Computed values

zircon lutetium orthovanadate by r2SCAN+U -> bulk elastic modulus 151 GPa; vs observed: bulk modulus 147 GPa (powder, high-pressure X-ray diffraction in methanol-ethanol)
BeNH (beryllium imide) (P3̄m1) by r2SCAN+rVV10 -> bulk elastic modulus 70 GPa
ZnGaAsS (R3m) by r2SCAN+rVV10 -> bulk elastic modulus 76 GPa
Pt₃SeS₂ (P4₂/mmc) by DFT (r2SCAN) -> bulk elastic modulus 135 GPa